DFT results

PbAlB$_2$O$_5$F in Cm | r²SCAN | crystal density: 4.97 g/cm^3 | cohesive energy per atom: 6.02 eV/atom
GePH$_2$ in C2 | r²SCAN | atomic volume: 18.6 A^3/atom
ZrNiSb in Pnma | r²SCAN | E$_f$: -0.69 eV/atom
Te in P6/mmm | PBE | total magnetic moment per atom: 0.00 Bohr magnetons per atom
OsBeSi in Pnma | r²SCAN | atomic volume: 11.7 A^3/atom
Cs$_3$SbS$_4$ in Cmc2$_1$, gap: HSE06 | the Bethe-Salpeter equation (on r2SCAN's bands) | S$_1$ exciton binding energy (BSE): 1.475 eV | energy of the first bright exciton relative to the lowest singlet exciton: 494 meV | E(first non-dark singlet) − E(S$_1$): 494 meV | total oscillator strength density of the lowest-lying bright exciton: 0.23 per nm³ | lowest bright exciton oscillator strength for optimally polarised light: 0.7 per nm³ | singlet–triplet energy gap ΔE$_{ST}$: 337.3 meV
LaRu4B4 in P42/nmc | r²SCAN | total magnetic moment per atom: 0.00 Bohr magnetons per atom
La$_2$Hg$_2$O$_2$Te$_3$ in I$\bar{4}$m2 | r²SCAN | calculated E$_g$: 0.94 eV
Pt2Si in I4/mmm, compare: elements | PBEsol | GGA-PBEsol atomic volume: 15.29 A^3/atom | PBEsol formation enthalpy ΔH$_f$ at 0 K: -0.749 eV/atom [experiment: volume 15.49 Å³/atom (diffraction), formation enthalpy -190 kJ/mol (298.15 K, calorimetry)]
(SeO$_2$)(Cl$_2$)$_2$ in Fdd2 | r2SCAN+D4 | E$_f$: -0.30 eV/atom
AgTiF$_6$ in I4/mmm | r²SCAN | total magnetic moment per atom: 0.00 Bohr magnetons per atom
LaTh$_3$ in Pm$\bar{3}$m | r²SCAN | incompressibility: 46 GPa